Computed values

| Formula | Symmetry | System | Theory | Remark | Result | experiment |
|---|---|---|---|---|---|---|
| cubic SrF₂ | - | - | PET-MAD-S 1.6+D3(BJ) (machine-learned potential) | - | cell volume per atom 16.1 Å³/atom | volume 16.26 Å³/atom (diffraction) |
| D023 HfAl3 | I4/mmm | (100) surface, 10.0 Å film | r2SCAN+rVV10 | - | near-Fermi-level density of states (DOS, window half-width ≈ 0.2 eV) 0.373 states/eV per atom | - |
| CsK2RbI2Br2 | I-4m2 | neutral Cs-on-K antisite (next to 2 Br and 4 I), 32-atom cell | HSE03 | - | calculated maximum gap around the Fermi energy 4.602 eV; calculated energy separation between the highest filled and lowest empty states 4.602 eV | - |
| InGaAl₂O₆ | R3 | Cd at the Ga position (Cd_Ga), on 1 of 4 sublattice sites | GGA-PBEsol | - | net magnetic moment of the simulation cell (spin only) 1 Bohr magnetons; maximum site-projected spin moment 0.106 Bohr magnetons | - |
| Fe₄Co | I4/mmm | - | GGA-PBE | - | net spin moment 2.34 μB/atom | - |
| cubic CaZrO3 | Pm-3m | - | GGA-PBE | - | cell volume per atom 14.2 Å³/atom | volume 12.99 Å³/atom (diffraction) |
| InGa₃Se₂S₂ | P3m1 | As at the Se position (As_Se) (site 2 of 2), on 1 of 8 sublattice sites | PBE+D3(BJ) | - | lattice parameter a 3.775 Å; unit cell dimension c 15.59 Å; ⟨d⟩ from the doped site to its 3 NNs 2.406 Å; ΔV/V (per-atom volumes) -0.552 % | - |
| GaAl₅As₄Sb₂ | P1 | Si at the Al position (Si_Al) (site 3 of 5), on 1 of 10 sublattice sites | GGA-PBE | doubtful: it includes the strain energy of another functional's geometry | substitutional energy 1.85 eV | - |